Computed values

| Crystal | Symmetry | System | Method | Remark | Result | measured |
|---|---|---|---|---|---|---|
| Mg3CdHgSeTe4 | Cm | - | HSE | - | highest zone-centre vibration of the computed cell 278.6 cm⁻¹; energy of mixing from Cd4HgSeTe4 and Mg4HgSeTe4 in the Imm2 structure -3.362 meV/atom | - |
| VAu7 | Fm-3m | - | HSE | without LO-TO splitting | highest zone-center phonon frequency 168 cm-1 | - |
| WNb2VC4 | Pmm2 | - | HSE | - | density of states within about 0.2 eV of the Fermi level 0.523 states/eV per atom | - |
| ordered Cd₀.₆Zn₀.₄Te | R3m, #160 | +1.5% uniaxial strain along [11-20] | r²SCAN | without LO-TO splitting | highest zone-center phonon frequency 185 cm-1 | - |
| Bi₂SiO₅ | Cmc2₁, #36 | - | DD-RSH-CAM | - | computed band gap 4.88 eV | - |
| ZnHgSe2 | P3m1 | - | GGA-PBEsol | without LO-TO splitting | highest zone-center phonon frequency 222 cm-1 | - |
| SrCdF₄ | I4₁/a, #88 | - | GGA-PBEsol | - | static dielectric constant 10.5 | - |
| Mo₂RhNi | P4/mmm, #123 | - | PET-OMat-S (machine-learned potential) | - | bulk modulus 244 GPa | - |
| A15 V₃Au | Pm3̄n, #223 | -2.4% biaxial strain in the (001) plane | r²SCAN | without LO-TO splitting | highest zone-center phonon frequency 271 cm-1 | - |
| ScMoN₃ | Ama2, #40 | +1.5% biaxial strain in the (100) plane | MACE-MPA-0 (machine-learned potential) | without LO-TO splitting | highest zone-center phonon frequency 791 cm-1 | - |
| HfRhPtAl | I4̄m2, #119 | - | vdW-DF3-opt1 | - | density of states within about 0.2 eV of the Fermi level 0.219 states/eV per atom; mean Fermi velocity 3.702 10⁵ m/s | - |
| Cs2HgPo2 | C2/m | +1.5% uniaxial strain along [001] | PET-MAD-S 1.6 (machine-learned potential) | - | volume 52.4 Å³/atom | - |
| Mo₃Cr | Immm, #71 | -1% biaxial strain in the (001) plane | rMS-RPBEl | - | density of states within about 0.2 eV of the Fermi level 0.627 states/eV per atom; mean Fermi velocity 6.283 10⁵ m/s | - |
| Rb₃Ag₂I₅ | Immm, #71 | - | r²SCAN | - | lowest optical phonon at the zone centre (negative if imaginary) 10.81 cm⁻¹; mean electronic relative permittivity 3.607; long-wavelength refractive index (mean over directions) 1.899 | - |
| phi-AgIn₂ | - | -1.5% biaxial strain in the (110) plane | GGA-PBEsol | - | lowest optical phonon at the zone centre (negative if imaginary) 51.66 cm⁻¹ | - |
| ordered ScAl₀.₅In₀.₅O₃ | P2₁/c, #14 | - | GGA-PBEsol | - | computed band gap 4.23 eV | - |
| RuCu₈ | I4/mmm, #139 | at 9 GPa | GGA-PBEsol | - | lowest optical phonon at the zone centre (negative if imaginary) 155.1 cm⁻¹ | - |
| LaScPtSi₂ | I4̄m2, #119 | - | HSE12s+SOC | - | density of states within about 0.2 eV of the Fermi level 0.227 states/eV per atom | - |
| Sr₃TiAl₂O₉ | P3̄m1, #164 | -0.5% biaxial strain in the (0001) plane | MACE-MPA-0 (machine-learned potential) | - | energy relative to the unstrained cell 0.505 meV/atom; mean in-plane stress, positive in tension -1.387 GPa | - |
| GdNbO₄ | I4₁/amd, #141 | on the lattice of GdVO4 | PBE0 | - | computed band gap 6.57 eV | GdNbO4 (C2/c): optical gap 4.93 eV (from a fit that allows for excitons, at an unstated temperature, by diffuse reflectance, on a powder) |
| K₅AuBr₄ | C2/m, #12 | - | r²SCAN | - | volume 36.3 Å³/atom | - |
| CuNiGe₃O₈ | Cm, #8 | - | PBEsol+U | doubtful: it includes the strain energy of another functional's geometry | energy of mixing from Ni2Ge3O8 and Cu2Ge3O8 in the C2/m structure 0.367 meV/atom | - |
| Ga2AlN2P | Imm2 | +1.6% biaxial strain in the (001) plane | PET-MAD-S 1.6 (machine-learned potential) | - | energy relative to the unstrained cell 4.178 meV/atom; mean in-plane stress, positive in tension 2.931 GPa | - |
| Co₂Pt₂Al | C2/m, #12 | - | LDA (VWN) | - | net magnetic moment 0.61 μB/atom | - |